{"compound": "Ca2Mg3Au", "space_group": "R-3m", "method": "HSE", "remark": "doubtful", "density of states within about 0.2 eV of the Fermi level [states/eV per atom]": 0.555}
{"compound": "TaNbN2", "space_group": "Pmm2", "method": "PET-MAD-S 1.6 (machine-learned potential)", "volume [Å³ per atom]": 10.8}
{"compound": "Al2S2Te", "space_group": "C2/m", "method": "rVV10", "energy of formation [eV per atom]": -0.87}
{"compound": "Pd2Cd5Au", "space_group": "Cmmm", "method": "GGA-PBEsol", "remark": "without LO-TO splitting", "top optical phonon [cm⁻¹]": 176}
{"compound": "RbCdSbBr5Cl", "space_group": "P1", "method": "PET-OMat-S+D3(BJ) (machine-learned potential)", "volume [Å³ per atom]": 35.1}
{"compound": "Ta2TiCo9", "space_group": "P-3m1", "method": "r2SCAN+SOC", "calculated band gap [eV]": 0.00}
{"compound": "YTaGe", "space_group": "P4/nmm", "method": "HSE", "elastic constant C33 [GPa]": 202.8, "elastic constant C44 [GPa]": 70.89, "Poisson's ratio (Hill average)": 0.294}
{"compound": "CdO", "space_group": "Fm-3m", "system": "-0.8% uniaxial strain along [001]", "method": "r²SCAN", "volume [Å³ per atom]": 13.0, "lab value": "unstrained CdO (Fm-3m): volume 12.94 Å³/atom (diffraction)"}
{"compound": "TlLaSTe", "space_group": "R3m", "method": "GGA-PBEsol", "energy of formation [eV per atom]": -1.29}
{"compound": "InSnBi", "space_group": "F-43m", "method": "HSE", "remark": "doubtful: it includes the strain energy of another functional's geometry", "energy of formation [eV per atom]": 0.19}
{"compound": "CaFeCoP2", "space_group": "I-4m2", "method": "r²SCAN", "remark": "doubtful: it relaxed to a cell whose proportions differ from the given one's by over 8%", "elastic constant C33 [GPa]": 71.80, "elastic constant C44 [GPa]": 51.42, "Poisson's ratio (Hill average)": 0.218, "longitudinal speed of sound in a polycrystal [km/s]": 6.009, "transverse speed of sound in a polycrystal [km/s]": 3.610, "elastic Debye temperature [K]": 483.8}
{"compound": "Pb2MnTeO6", "space_group": "Fm-3m", "system": "keeping the Ba2MnTeO6 lattice", "method": "r²SCAN", "remark": "without LO-TO splitting", "top optical phonon [cm⁻¹]": 659}